r2SCAN+rVV10 gives CsAuTe in Pmma an E_f of -0.79 eV per atom.
r2SCAN meta-GGA predicts that ilmenite-type MgSnO3 in R-3 has an optical dielectric constant calculated with r2SCAN of 3.54.
r2SCAN+rVV10 predicts that HfS2Br2 in #12 has an E_f of -1.32 eV per atom.
HSE06 hybrid DFT predicts that NaGa2H7 in #167 has a calculated min. direct gap of 5.39 eV.
HSE06 hybrid DFT gives RbBi2F7 in #59 a calculated bandgap energy of 5.88 eV.
r2SCAN meta-GGA predicts that NaNbMo2Se3 in #11 has an E_f of -0.77 eV per atom.
DFT (PBEsol) gives Ba3Er4O9 in #146 a cell volume per atom of 16.2 Å³ per atom. In the lab, it shows a volume of 16.76 Å³/atom (diffraction).
DFT (PBE) predicts that Li3Tc2O8 in #166 has a magnetic moment of 0.08 μB/atom.
HSEsol gives thallium tantalum selenide (Tl3TaSe4) in #217 a calculated min. direct gap of 2.70 eV, a theoretical density of 7.64 g/cm^3 and a signed distance to the hull of all other phases (positive above) of -29 meV per atom.
r2SCAN+U gives Li4Co7O14 in #12 a max. atomic moment of 1.02 Bohr magnetons, a μ_0M_s of 0.00 T and a ferromagnetic stabilization energy relative to the lowest competing magnetic order of -18 meV per magnetic atom.
a fit to the RPA's screening (on r2SCAN's bands) predicts that K5AgP2 in #166 has a screening parameter μ of 1.13 Å⁻¹.
r2SCAN meta-GGA gives RuGa2 in #70 a calculated bandgap energy of 0.27 eV. Experiment gives RuGa2 (Fddd) an optical gap of 0.85 eV (298 K).
DFT (PBE) gives EuIr3Si2 in #74 a max. atomic moment of 6.59 Bohr magnetons, a μ_0M_s of 0.77 T, a Fermi-level spin polarization magnitude of 64 % and a ferromagnetic stabilization energy relative to the lowest competing magnetic order of 12 meV per magnetic atom.
r2SCAN meta-GGA gives Ta2NbO6 in #71 an E_f of -2.88 eV per atom.
r2SCAN meta-GGA predicts that Li5CuTl2Pb in #65 has a magnetic moment of 0.00 μB/atom.
r2SCAN+U predicts that Cs2InCrCl6 in Cmmm has a calculated min. direct gap of 0.87 eV.
r2SCAN meta-GGA predicts that tetragonal rubidium tantalate has a magnetic moment of 0.00 μB/atom.
HSE06 hybrid DFT predicts that KAu3S2 in #164 has a calculated min. direct gap of 2.59 eV.
r2SCAN meta-GGA gives Mg5Mn2Sn2Te3 in #139 an E_f of -0.56 eV per atom.
r2SCAN+rVV10 gives α-molybdenum trichloride a max. atomic moment of 1.94 Bohr magnetons, a μ_0M_s of 0.00 T and a ferromagnetic stabilization energy relative to the lowest competing magnetic order of -87.5 meV per magnetic atom.
HSE06 hybrid DFT predicts that LaGdF6 in P-6m2 has a magnetic moment of 0.88 μB/atom.
HSEsol gives lithium calcium germanate (Li2CaGeO4) in #121 a calculated min. direct gap of 6.31 eV and a theoretical density of 3.76 g/cm^3.
r2SCAN meta-GGA gives sodium tetrafluoroborate (NaBF4) in #31 a theoretical density of 2.57 g/cm^3 and a signed distance to the hull of all other phases (positive above) of 8 meV per atom. In the lab, NaBF4 (Cmcm) shows a density of 2.47 g/cm³ (293.15 K).
HSE06 hybrid DFT gives bismuth telluroiodide (BiTeI) in #156 a calculated min. direct gap of 1.62 eV. When BiTeI (P-3m1) is measured, the band gap is 0.38 eV.
r2SCAN meta-GGA gives Sr3Ir4Sn4 in #217 a magnetic moment of 0.00 μB/atom.
HSE06+D3 predicts that (C2H8N)2(Br2)Br2 in C2/m has a magnetic moment of 0.00 μB/atom.
r2SCAN+D4 predicts that bismuth dioxide (BiO2) in #13 has a magnetic moment of 0.00 μB/atom.
r2SCAN meta-GGA predicts that lithium orthothiostannate (Li4SnS4) in #17 has a cell volume per atom of 20.3 Å³ per atom.
DFT (PBE) predicts that TmOCl in #129 (remark: 4f moments left out) has a magnetic moment of 0.00 μB/atom.
r2SCAN meta-GGA predicts that Ga2(BO3)F3 in #150 has an E_f of -2.62 eV per atom.
r2SCAN meta-GGA predicts that pyrite-type ruthenium diselenide has an E_f of -0.52 eV per atom. Experiment gives it a formation enthalpy of -38.6 kcal/mol (298 K).
HSE06 hybrid DFT predicts that Cs2MgMnF6 in #123 has a magnetic moment of 0.00 μB/atom.